First-principles data

HSE06 run on PrBiSe2Cl2 [P4mm] finished: calculated band gap = 2.32 eV
PBEsol run on Ag2InScO4 [P-3m1] finished: C33 = 337.8 GPa, C44 = 12.10 GPa
optB88-vdW run on cubic GaN, (001)-plane biaxial strain: +3% finished: atomic volume = 12.2 A^3/atom; vs expt.: unstrained GaN (P63mc): volume = 11.52 Å³/atom (diffraction)
PBE run on LiFePO4 [Pnma], +1.6% biaxial strain in the (100) plane (remark: not the ground state) finished: longest Fe–neighbour distance in the first coordination sphere = 2.292 Å, out-of-plane strain normal to (100) = -1.431 %
PBE+D3(BJ) run on AlCl3 [C2/m] finished: shortest Cl–X distance (X in the first shell) = 2.329 Å, longest Cl–neighbour distance in the first coordination sphere = 2.330 Å
vdW-DF2 run on BaSrHfPbO6 [Pmm2] finished: ΔHf = -2.83 eV atom⁻¹
CHGNet 0.3.0 (machine-learned potential) run on PtNi3Si4 [Pm], -1.5% uniaxial strain along [010] finished: atomic volume = 13.0 A^3/atom
SCAN run on ZrTiN2 [P-6m2], started as P-6m2 (remark: doubtful: it includes the strain energy of another functional's geometry) finished: ΔHf = -1.82 eV atom⁻¹